Calculated properties

## NiMo (110) surface (P4/mmm), 7.4 Å film
rSCAN results
remark: doubtful: it includes the strain energy of another functional's geometry
surface energy: 2.62 J/m2

## Na6O2BrCl (Fm-3m), Se on the Cl site (SeCl), 1 in 4
DFT (r2SCAN) results
lattice constant a: 9.007 Å
mean distance from the doped site to its 12 nearest neighbours: 3.118 Å
change in volume per atom: 0.532 %

## PtPdGe2 (Pmc21), (010) surface, 12.5 Å film
DFT-PBE results
mean distance to the nearest neighbour: 2.494 Å
distance between the film's outermost nuclei: 11.19 Å
shortest distance between two atoms: 2.458 Å

## CoTh2N3 (100) surface (Immm), 3.5 Å film
DFT (r2SCAN) results
remark: doubtful: it includes the strain energy of another functional's geometry
surface energy: 1.52 J/m2

## ZrHf2C3 (10-10) surface (P-3m1), 11.3 Å film
DFT (r2SCAN) results
density of states within about 0.2 eV of the Fermi level: 0.452 states/eV per atom

## RbCs3O4 (C2)
DFT-PBEsol results
electron effective mass: 0.57 m_e

## Cd3Sc (0001) surface (P6_3/mmc), 12.0 Å film
DFT (r2SCAN) results
calculated band gap: 0.00 eV

## WGeSi (Cmmm)
MACE-MPA-0 (machine-learned potential) results
volume: 14.4 Å³/atom

## Ta5NbC6 (Pmmm)
RPBE results
density of states within about 0.4 eV of the Fermi level: 0.312 states/eV per atom

## α-cristobalite SiO2 (001) surface, 5.1 Å film
HSE06@PBE results
calculated band gap: 5.33 eV
measured: bulk SiO2 (amorphous, fused silica): band gap = 9.0 eV (298 K)

## CoFe, (110) film, about 10 Å thick, with Pt for the outermost Fe
DFT-PBEsol results
mean distance to the nearest neighbour: 2.387 Å
height between the outermost atoms: 8.292 Å
distance from a replaced site to the nearest atom of the rest of the film: 2.437 Å

## MgGeO3 (001) surface (C2/m), 12.5 Å film
DFT-PBEsol results
ionization potential: 6.42 eV

## NaCl-type NaH, Al on the Na site (AlNa), 1 in 16
DFT-PBE results
calculated widest gap near the Fermi level: 1.500 eV
calculated gap between filled and empty levels: 1.500 eV

## SnCu2Mg2Sb (100) surface (Pmn2_1), 4.3 Å film
DFT (r2SCAN) results
mean distance to the nearest neighbour: 2.572 Å
distance between the film's outermost nuclei: 2.278 Å
shortest distance between two atoms: 2.517 Å

## rutile SnO2 (P4_2/mnm)
PET-OMAD-S (machine-learned potential) results
volume: 12.2 Å³/atom
measured: volume = 11.91 Å³/atom (diffraction)

## c-Si (001) surface, 10.9 Å film, hydrogen-capped
DFT (r2SCAN) results
electron affinity: 3.78 eV

## Hf3CN2 (P21/m)
PET-OMat-S (machine-learned potential) results
volume: 12.0 Å³/atom

## Na3LiF4 (Pm-3m)
DFT-PBEsol results
density: 2.737 g/cm³
mean distance to the nearest neighbour: 2.259 Å
lattice constant a: 4.517 Å
mean distance from Li to its 6 nearest neighbours: 2.259 Å
mean distance from Na to its 6 nearest neighbours: 2.259 Å

## MoReS2Te2 (Imm2), (110) surface, 15.1 Å film
DFT-PBEsol results
surface energy: 0.58 J/m2

## RuZrSr2O6 (I4/m)
DFT-PBEsol results
density of states within about 0.4 eV of the Fermi level: 0.294 states/eV per atom
spin polarisation near the Fermi level: -60.68 %
largest spin moment on one atom: 1.057 μB

## Y2LiNaSe4 (010) surface (C2/m), 4.1 Å film
DFT-PBEsol results
ionization potential: 5.54 eV

## Fe (110) surface (Fm-3m), 6.0 Å film
PW91 results
remark: doubtful
work function: 4.08 eV
measured: Fe (phase not stated): work function = 4.5 eV (single crystal, (110) face, stepped surface)

## Hg2SSe (P3m1)
PBEsol+D3 results
remark: doubtful
shear modulus (Hill average): 8.90 GPa
Young's modulus (Hill average): 25.47 GPa
elastic constant C11: 72.55 GPa
elastic constant C12: 58.17 GPa
elastic constant C13: 50.59 GPa
elastic constant C33: 83.57 GPa

## LaMn2Si2 (I4/mmm), (101) surface, 11.3 Å film
DFT-PBE results
mean distance to the nearest neighbour: 2.503 Å
distance between the film's outermost nuclei: 10.19 Å
shortest distance between two atoms: 2.322 Å

## SnGeTe2 (Cm), (010) surface, 12.9 Å film
DFT-PBE results
remark: doubtful: it includes the strain energy of another functional's geometry
surface energy: 0.22 J/m2

## corundum-type In2O3 (R-3c), (0001) surface, 4.8 Å film
DFT-PBEsol results
ionization potential: 5.61 eV
measured: In2O3 (Ia-3): ionisation energy = 8.15 eV

## Ge2BiSbTe5 (Cm), neutral F interstitial, 36-atom cell, from the pure elements
DFT (LDA) results
remark: doubtful: it includes the strain energy of another functional's geometry
formation energy: -1.49 eV

## Hf8AlGa3 (P422)
DFT-PBE results
density: 11.54 g/cm³
mean distance to the nearest neighbour: 2.791 Å
lattice constant a: 6.731 Å
lattice constant c: 5.284 Å
mean distance from Ga to its 10 nearest neighbours: 2.825 Å
mean distance from Al to its 10 nearest neighbours: 2.833 Å

## Zr2SrBaO6 (I-42m)
MACE-MPA-0+D3(BJ) (machine-learned potential) results
remark: without LO-TO splitting
highest zone-center phonon: 763 cm-1

## B2 RuHf (110) surface (Pm-3m), 13.6 Å film
PBEsol+SOC results
density of states within about 0.2 eV of the Fermi level: 0.538 states/eV per atom

## Sb4Te5Se (Pm), P on the Te site (PTe) (site 5 of 5), 20% P
PBE+D3(BJ) results
lattice constant a: 7.471 Å
lattice constant b: 4.109 Å
lattice constant c: 9.609 Å
mean distance from the doped site to its 6 nearest neighbours: 2.911 Å
change in volume per atom: -6.984 %

## pyrochroite H2MnO2 (P-3m1), sheet, 1 layer
hybrid DFT (HSE06) results
remark: not the ground state
ionization potential: 3.35 eV